DFT results

formula & space group & experiment & method & volume per atom [A^3/atom] \\
\hline
Gd-Pt-Sn compound GdPt2Sn & P6_3/mmc & volume 20.15 Å³/atom (diffraction) & DFT (r2SCAN) & 20.5 \\
NdAsS & C2/m & - & DFT-PBE & 22.9 \\